First-principles data

TaCr₄CN₄ in P3m1 by MACE-MPA-0 (machine-learned potential) (remark: without LO-TO splitting) → top optical phonon 549 cm-1
InGaAl₂P₄ in Cm by GFN1-xTB (tight binding) → energy relative to the Pm order with 62% unlike pairs -0.992 meV/atom
HfZr2TiO8 in P2/m, -1% biaxial strain in the (001) plane by r2SCAN meta-GGA → longest distance from Hf to its first shell of neighbours 2.089 Å, strain normal to the (001) plane 1.249 %
ordered InP₀.₄As₀.₆ in Imm2, +0.75% biaxial strain in the (010) plane by PET-OMat-S (machine-learned potential) → volume 28.6 Å³/atom
W₃NbS₈ in P6̄m2 by PET-MAD-S 1.6 (machine-learned potential) (remark: doubtful: it includes the strain energy of another functional's geometry) → energy of formation -0.99 eV/atom
hexagonal diamond silicon in P6₃/mmc, -0.5% biaxial strain in the (10-10) plane by spline MEAM (force field) (remark: without LO-TO splitting) → top optical phonon 514 cm-1; vs experiment: unstrained Si (4-layer polytype, P63/mmc): highest zone-centre phonon 516 cm⁻¹ (powder, Raman at room temperature)
rock salt lead selenide by r2SCAN meta-GGA → Poisson's ratio (Hill average) 0.259, longitudinal speed of sound in a polycrystal 3.358 km/s, transverse speed of sound in a polycrystal 1.914 km/s, elastic Debye temperature 205.0 K; vs experiment: Poisson's ratio 0.291 (isotropic average of measured elastic constants), longitudinal speed of sound 3200 m/s (300 K, ultrasonic pulse-echo), transverse speed of sound 1760 m/s (NaCl type), Debye temperature 138 K (cubic, single crystal)
Cd₅Zn₃SSe₇ in R3m by DFT (PBEsol) → lattice constant a 4.149 Å, lattice constant c 82.11 Å, density 5.465 g/cm³, mean distance to the nearest neighbour 2.520 Å, shortest distance from Cd to its first shell of neighbours 2.512 Å, longest distance from Cd to its first shell of neighbours 2.636 Å
In₂GaAs₃ in I4̄m2, -2.4% biaxial strain in the (001) plane by DFT-LDA → lowest optical phonon at the zone centre (negative if imaginary) 46.71 cm⁻¹
tungsten disulfide (WS₂) in P2₁/c by GFN1-xTB (tight binding) → volume 17.1 Å³/atom; vs experiment: WS2 (R3m): volume 17.74 Å³/atom (diffraction)
NbMoS4 in P-3m1, +1.6% biaxial strain in the (0001) plane, other dimensions held by DFT-LDA (remark: doubtful: the average over energy may be far from the value at the Fermi level itself, and can even change the other way) → density of states within about 0.4 eV of the Fermi level 0.363 states/eV per atom
Mn3Al in Fm-3m by DFT (PBE) (remark: not the ground state) → elastic constant C12 142.9 GPa, elastic constant C44 136.1 GPa, largest spin moment on one atom 0.989 μB, Poisson's ratio (Hill average) 0.281, longitudinal speed of sound in a polycrystal 6.580 km/s, transverse speed of sound in a polycrystal 3.631 km/s
ordered MoS₁.₅Se₀.₅ in P3m1, -3% uniaxial strain along [0001], other dimensions held by GFN1-xTB (tight binding) (remark: doubtful: it relaxed to a cell whose proportions differ from the given one's by over 8%) → hole mass (harmonic mean over directions) 1.026 m_e, energy relative to the unstrained cell 4.921 meV/atom, uniaxial stress, positive in tension -3.120 GPa
PtCoSi in P6₃/mmc by DFT (PBE) → volume 12.6 Å³/atom
ZrSiC₂ in P3m1 by DFT-LDA (remark: doubtful: it includes the strain energy of another functional's geometry) → energy of formation -0.02 eV/atom
antimony telluride (Sb₂Te₃), free-standing 2D crystal by DFT (PBE) → ionization energy 5.02 eV
TaMoSe₂Te₂ in P6̄m2, +1.2% uniaxial strain along [1-100] by optB88-vdW → volume 25.1 Å³/atom
tin triphosphide (SnP₃) in R3̄m, at 8 GPa by DFT (PBE) → density of states within about 0.2 eV of the Fermi level 0.210 states/eV per atom
W₂CoPt in Pmm2 by DFT (PBEsol) → volume 14.0 Å³/atom
RbO in P6̄2m, on the lattice of KO by DFT (PBEsol) → mean distance to the nearest neighbour 2.087 Å, mean distance from the Rb site to its 6 nearest neighbours 2.715 Å
NbSiC2 in P-4m2 by RPBE → volume 12.8 Å³/atom
AlB₅N₆ in Amm2, at 6 GPa by PBE0@PBE → calculated smallest direct gap 4.626 eV
Ni3Cu2Al5 in P4/mmm, -3% uniaxial strain along [110] by DFT (PBE) (remark: doubtful) → energy relative to the unstrained cell 6.225 meV/atom
SrNiSi₂O₆ in C2/c by DFT (PBE) (remark: doubtful) → hole mass (harmonic mean over directions) 8.361 m_e